DFT results

GaAlO3 (space group R3c, no. 161); DFT (PBEsol); calculated E_gap: 3.87 eV; vs lab value: GaAlO3 (alloy, R-3c): band gap 6.45 eV (film, XPS energy-loss onset)
Na2CdSTe (space group P3m1, no. 156), N_S center, dopant: N, 25%; HSE06 hybrid DFT; calculated widest gap in the density of states around EF: 1.803 eV; calculated energy gap between occupied and unoccupied states: 1.803 eV; total spin moment ms of the cell: 1 μB; largest local magnetic moment (spin contribution): 0.789 μB